Calculated properties

| formula | symmetry | system | experimental value | functional | remark | result |
|---|---|---|---|---|---|---|
| IrGe | Pnma, no. 62 | - | Debye temperature 160 K (polycrystal, calorimetric, T^3 term of normal-state low-temperature heat capacity) | MACE-MPA-0 (machine-learned potential) | - | arithmetic mean of the Voigt and Reuss shear moduli 66.38 GPa; E_VRH 175.9 GPa; isotropic Poisson ratio (VRH) 0.325; speed of sound (longitudinal, polycrystalline) 4.307 km s⁻¹; v_t (polycrystal) 2.193 km s⁻¹; Debye temperature (elastic) 290.8 K |
| Ca2MgAg4Al3 | P-4m2, no. 115 | - | - | MACE-MPA-0 (machine-learned potential) | - | arithmetic mean of the Voigt and Reuss shear moduli 15.26 GPa; E_VRH 41.87 GPa; elastic stiffness coefficient c11 68.22 GPa; elastic stiffness coefficient c12 40.54 GPa; elastic stiffness coefficient c13 51.39 GPa; elastic stiffness coefficient c33 70.07 GPa |
| Zr4Se3S | C2, no. 5 | - | - | PET-OMat-S (machine-learned potential) | - | arithmetic mean of the Voigt and Reuss shear moduli 71.27 GPa; E_VRH 178.4 GPa; isotropic Poisson ratio (VRH) 0.252; speed of sound (longitudinal, polycrystalline) 5.670 km s⁻¹; v_t (polycrystal) 3.265 km s⁻¹; Debye temperature (elastic) 399.8 K |
| CrIr2 | I4/mmm, no. 139 | - | - | SevenNet-0 (machine-learned potential) | - | arithmetic mean of the Voigt and Reuss shear moduli 53.99 GPa; E_VRH 152.1 GPa; elastic stiffness coefficient c11 361.3 GPa; elastic stiffness coefficient c12 251.6 GPa; elastic stiffness coefficient c13 265.9 GPa; elastic stiffness coefficient c33 273.3 GPa |
| Ta3Co3Cu4 | P3m1, no. 156 | - | - | PET-OMat-S (machine-learned potential) | - | arithmetic mean of the Voigt and Reuss shear moduli 26.45 GPa; E_VRH 75.09 GPa; elastic stiffness coefficient c11 185.2 GPa; elastic stiffness coefficient c12 168.5 GPa; elastic stiffness coefficient c13 107.4 GPa; elastic stiffness coefficient c33 261.2 GPa |
| WCo4 | I4/m, no. 87 | - | - | PET-OMat-S (machine-learned potential) | - | arithmetic mean of the Voigt and Reuss shear moduli 109.7 GPa; E_VRH 280.9 GPa; elastic stiffness coefficient c11 335.5 GPa; elastic stiffness coefficient c12 134.3 GPa; elastic stiffness coefficient c13 172.1 GPa; elastic stiffness coefficient c33 292.3 GPa |
| YGaCO | R-3m, no. 166 | - | - | SevenNet-0 (machine-learned potential) | - | arithmetic mean of the Voigt and Reuss shear moduli 69.89 GPa; E_VRH 182.2 GPa; elastic stiffness coefficient c11 279.1 GPa; elastic stiffness coefficient c12 110.4 GPa; elastic stiffness coefficient c13 110.0 GPa; elastic stiffness coefficient c33 193.4 GPa |
| Hf3W | Immm, no. 71 | - | - | PET-OMat-S (machine-learned potential) | - | arithmetic mean of the Voigt and Reuss shear moduli 42.86 GPa; E_VRH 114.1 GPa; isotropic Poisson ratio (VRH) 0.331; speed of sound (longitudinal, polycrystalline) 3.419 km s⁻¹; v_t (polycrystal) 1.719 km s⁻¹; Debye temperature (elastic) 209.4 K |
| AgCuZnSnTe4 | Aem2, no. 39 | - | - | PET-OMAD-S (machine-learned potential) | - | arithmetic mean of the Voigt and Reuss shear moduli 14.94 GPa; E_VRH 40.50 GPa; ω_max(Γ) of the simulation cell 191.5 cm^-1; energy relative to the I-4 ordering 19.40 meV per atom; isotropic Poisson ratio (VRH) 0.355; speed of sound (longitudinal, polycrystalline) 3.318 km s⁻¹ |
| Hg3SnS4 | Pm-3m, no. 221 | - | - | PET-MAD-S 1.6 (machine-learned potential) | - | arithmetic mean of the Voigt and Reuss shear moduli 19.48 GPa; E_VRH 53.39 GPa; elastic stiffness coefficient c11 90.38 GPa; elastic stiffness coefficient c12 57.89 GPa; elastic stiffness coefficient c44 21.99 GPa; isotropic Poisson ratio (VRH) 0.370 |
| HfCdMg2 | P4/mmm, no. 123 | lattice parameters set to TiCdMg2 values | - | PET-MAD-S 1.6 (machine-learned potential) | - | arithmetic mean of the Voigt and Reuss shear moduli 32.32 GPa; E_VRH 85.59 GPa; elastic stiffness coefficient c11 96.84 GPa; elastic stiffness coefficient c12 84.61 GPa; elastic stiffness coefficient c13 65.55 GPa; elastic stiffness coefficient c33 105.4 GPa |
| Cs6O2ClBr | Cmmm, no. 65 | lattice parameters set to Rb6O2ClBr values | - | MACE-MPA-0 (machine-learned potential) | - | arithmetic mean of the Voigt and Reuss shear moduli 10.36 GPa; E_VRH 28.05 GPa; isotropic Poisson ratio (VRH) 0.353; speed of sound (longitudinal, polycrystalline) 3.114 km s⁻¹; v_t (polycrystal) 1.483 km s⁻¹; Debye temperature (elastic) 154.4 K |
| Ti3NbSi2 | Cmmm, no. 65 | - | - | PET-OMat-S (machine-learned potential) | - | arithmetic mean of the Voigt and Reuss shear moduli 90.75 GPa; E_VRH 226.5 GPa; ω_max(Γ) of the simulation cell 427.2 cm^-1; energy relative to the Fmm2 ordering 7.259 meV per atom; isotropic Poisson ratio (VRH) 0.248; speed of sound (longitudinal, polycrystalline) 7.282 km s⁻¹ |
| Cs2CdZnF6 | Fm-3m, no. 225 | - | - | optB88-vdW | doubtful: the differences between the cells may be largely numerical noise or rounding | arithmetic mean of the Voigt and Reuss shear moduli 32.53 GPa; E_VRH 83.87 GPa; elastic stiffness coefficient c11 108.5 GPa; elastic stiffness coefficient c12 45.26 GPa; elastic stiffness coefficient c44 33.14 GPa |
| HfAl3C2N2 | C2/m | - | - | PET-OMat-S (machine-learned potential) | - | arithmetic mean of the Voigt and Reuss shear moduli 102.0 GPa; E_VRH 261.3 GPa; isotropic Poisson ratio (VRH) 0.281; speed of sound (longitudinal, polycrystalline) 7.337 km s⁻¹; v_t (polycrystal) 4.050 km s⁻¹; Debye temperature (elastic) 615.6 K |
| Ga3AlN2Sb2 | Pm, no. 6 | - | - | PET-OMat-S (machine-learned potential) | - | arithmetic mean of the Voigt and Reuss shear moduli 29.12 GPa; E_VRH 71.83 GPa; isotropic Poisson ratio (VRH) 0.233; speed of sound (longitudinal, polycrystalline) 3.918 km s⁻¹; v_t (polycrystal) 2.311 km s⁻¹; Debye temperature (elastic) 284.1 K |
| V6MoRu | P4/mmm | - | - | SevenNet-0 (machine-learned potential) | - | arithmetic mean of the Voigt and Reuss shear moduli 23.57 GPa; E_VRH 68.37 GPa; elastic stiffness coefficient c11 256.6 GPa; elastic stiffness coefficient c12 246.4 GPa; elastic stiffness coefficient c13 192.1 GPa; elastic stiffness coefficient c33 302.0 GPa |
| Ti5CuNi2 | P4/mmm, no. 123 | - | - | MACE-MPA-0 (machine-learned potential) | - | arithmetic mean of the Voigt and Reuss shear moduli 37.09 GPa; E_VRH 101.4 GPa; ω_max(Γ) of the simulation cell 252.7 cm^-1; energy relative to the I4/mmm ordering 4.489 meV per atom; isotropic Poisson ratio (VRH) 0.367; speed of sound (longitudinal, polycrystalline) 5.403 km s⁻¹ |
| alpha-scandium | - | - | shear modulus 29.1 GPa (α, close-packed hexagonal, 300 K), Young's modulus 74.4 GPa (α, 300 K), Poisson's ratio 0.279 (hcp, α, 298 K), longitudinal speed of sound 5.57 km/s (polycrystal, transducer transit time), transverse speed of sound 3.07 km/s, Debye temperature 360 K (compiled low-temperature limit) | MACE-MPA-0 (machine-learned potential) | - | arithmetic mean of the Voigt and Reuss shear moduli 28.41 GPa; E_VRH 68.72 GPa; isotropic Poisson ratio (VRH) 0.210; speed of sound (longitudinal, polycrystalline) 5.019 km s⁻¹; v_t (polycrystal) 3.042 km s⁻¹; Debye temperature (elastic) 345.5 K |
| YAu2Ga2 | P4/nmm, no. 129 | - | - | SevenNet-0 (machine-learned potential) | - | arithmetic mean of the Voigt and Reuss shear moduli 6.97 GPa; E_VRH 20.41 GPa; elastic stiffness coefficient c11 92.51 GPa; elastic stiffness coefficient c12 89.72 GPa; elastic stiffness coefficient c13 90.77 GPa; elastic stiffness coefficient c33 129.2 GPa |
| Rb2GeH5F | I4mm, no. 107 | - | - | PET-MAD-S 1.6 (machine-learned potential) | - | arithmetic mean of the Voigt and Reuss shear moduli 8.28 GPa; E_VRH 21.31 GPa; elastic stiffness coefficient c11 33.98 GPa; elastic stiffness coefficient c12 10.34 GPa; elastic stiffness coefficient c13 10.27 GPa; elastic stiffness coefficient c33 22.81 GPa |
| BaSb | P-62m | - | - | DFT-PBEsol | - | arithmetic mean of the Voigt and Reuss shear moduli 14.41 GPa; E_VRH 37.48 GPa; elastic stiffness coefficient c11 48.57 GPa; elastic stiffness coefficient c12 27.37 GPa; elastic stiffness coefficient c13 21.61 GPa; elastic stiffness coefficient c33 44.19 GPa |
| CaMgAu4 | F-43m | - | - | SevenNet-0 (machine-learned potential) | - | arithmetic mean of the Voigt and Reuss shear moduli 9.71 GPa; E_VRH 28.12 GPa; elastic stiffness coefficient c11 101.0 GPa; elastic stiffness coefficient c12 82.87 GPa; elastic stiffness coefficient c44 10.15 GPa; isotropic Poisson ratio (VRH) 0.447 |
| ScTlS2 | R-3m, no. 166 | - | - | MACE-MPA-0 (machine-learned potential) | - | arithmetic mean of the Voigt and Reuss shear moduli 26.57 GPa; E_VRH 66.93 GPa; elastic stiffness coefficient c11 89.08 GPa; elastic stiffness coefficient c12 26.28 GPa; elastic stiffness coefficient c13 26.89 GPa; elastic stiffness coefficient c33 79.94 GPa |
| hcp ruthenium | - | - | shear modulus 172 GPa, Young's modulus 414 GPa (hcp, 293 K, static), Poisson's ratio 0.25 (hcp), longitudinal speed of sound 6530 m/s (hcp, 293 K), transverse speed of sound 3740 m/s (hcp) | EAM (force field) | - | arithmetic mean of the Voigt and Reuss shear moduli 192.4 GPa; E_VRH 506.6 GPa; energy relative to fcc -152.2 meV per atom; isotropic Poisson ratio (VRH) 0.317; speed of sound (longitudinal, polycrystalline) 7.618 km s⁻¹; v_t (polycrystal) 3.946 km s⁻¹ |
| Zr5Ga2C3 | R-3m | - | - | PET-MAD-S 1.6 (machine-learned potential) | - | arithmetic mean of the Voigt and Reuss shear moduli 98.59 GPa; E_VRH 237.6 GPa; elastic stiffness coefficient c11 284.1 GPa; elastic stiffness coefficient c12 77.28 GPa; elastic stiffness coefficient c13 61.09 GPa; elastic stiffness coefficient c33 245.1 GPa |
| MgSnPSb | I212121 | - | - | PET-OMat-S (machine-learned potential) | - | arithmetic mean of the Voigt and Reuss shear moduli 20.29 GPa; E_VRH 52.35 GPa; isotropic Poisson ratio (VRH) 0.290; speed of sound (longitudinal, polycrystalline) 4.106 km s⁻¹; v_t (polycrystal) 2.233 km s⁻¹; Debye temperature (elastic) 238.2 K |
| BeCd6S7 | R3, no. 146 | - | - | PET-OMAD-S+D3(BJ) (machine-learned potential) | - | arithmetic mean of the Voigt and Reuss shear moduli 20.17 GPa; E_VRH 55.11 GPa; elastic stiffness coefficient c11 100.5 GPa; elastic stiffness coefficient c12 53.87 GPa; elastic stiffness coefficient c13 49.35 GPa; elastic stiffness coefficient c33 109.7 GPa |
| Ca3LaSe4 | Cmmm | - | - | MACE-MPA-0 (machine-learned potential) | - | arithmetic mean of the Voigt and Reuss shear moduli 31.39 GPa; E_VRH 77.84 GPa; isotropic Poisson ratio (VRH) 0.240; speed of sound (longitudinal, polycrystalline) 4.544 km s⁻¹; v_t (polycrystal) 2.658 km s⁻¹; Debye temperature (elastic) 293.0 K |
| CrCo3 | Pmmn, no. 59 | lattice parameters set to CrRu3 values | - | MACE-MPA-0 (machine-learned potential) | - | arithmetic mean of the Voigt and Reuss shear moduli 51.38 GPa; E_VRH 112.1 GPa; isotropic Poisson ratio (VRH) 0.091; speed of sound (longitudinal, polycrystalline) 4.028 km s⁻¹; v_t (polycrystal) 2.703 km s⁻¹; Debye temperature (elastic) 369.1 K |
| Ir2Ag3 | R-3m, no. 166 | - | - | SevenNet-l3i5 (machine-learned potential) | - | arithmetic mean of the Voigt and Reuss shear moduli 38.31 GPa; E_VRH 106.1 GPa; elastic stiffness coefficient c11 288.0 GPa; elastic stiffness coefficient c12 153.7 GPa; elastic stiffness coefficient c13 99.60 GPa; elastic stiffness coefficient c33 168.9 GPa |
| Sn5S3Se2 | Immm | - | - | DFT-PBEsol | - | arithmetic mean of the Voigt and Reuss shear moduli 30.37 GPa; E_VRH 77.74 GPa; isotropic Poisson ratio (VRH) 0.280; speed of sound (longitudinal, polycrystalline) 4.175 km s⁻¹; v_t (polycrystal) 2.308 km s⁻¹; Debye temperature (elastic) 262.9 K |